DFT results

According to r²SCAN, BaLi2Si (P63/mmc) has a cell volume per atom of 24.4 Å³/atom. In the lab, BaLi2Si (Pmmn) shows a volume of 25.00 Å³/atom (diffraction).
At the SCAN+rVV10 level, NiPt$_{3}$Si$_{8}$ (Pm$\bar{3}$m) (+2.4% biaxial strain in the (110) plane) shows a cell volume per atom of 15.3 Å³/atom.
At the r²SCAN+D3(BJ) level, CH$_{7}$P$_{7}$O$_{4}$ (Pc) (at 1.5 GPa) shows a cell volume per atom of 13.0 Å³/atom.
At the PBEsol level, WCo$_{5}$ (Cmmm) (+1.2% biaxial strain in the (001) plane) shows a cell volume per atom of 11.0 Å³/atom.